Computed values

Formula, Symmetry, System, experiment, Method, Result
CuSnF6, P-1, "-4.5% strain along [010], no Poisson relaxation", -, r2SCAN+rVV10, magnetic moment 0.12 μB/atom
KAuTe, P63/mmc, -, -, DFT (PBEsol), formation energy -0.62 eV/atom
Ag3AuS2, R32, -, Ag3AuS2 (P4132): volume = 19.13 Å³/atom (diffraction), PET-OMat-S (machine-learned potential), volume 24.7 Å³/atom
ordered AgI0.75Cl0.25, Pm-3m, -, -, DFT-LDA, formation energy -0.39 eV/atom